DFT results

rutile tin(IV) oxide(110) slab by G₀W₀@r²SCAN, with the vacuum from r²SCAN => ionisation energy by G0W0 9.56 eV, electron affinity by G0W0 6.26 eV [measured: SnO2 (P42/mnm): electron affinity = 4.8 eV; SnO2 (rutile, P42/mnm): ionisation energy = 8.5 eV]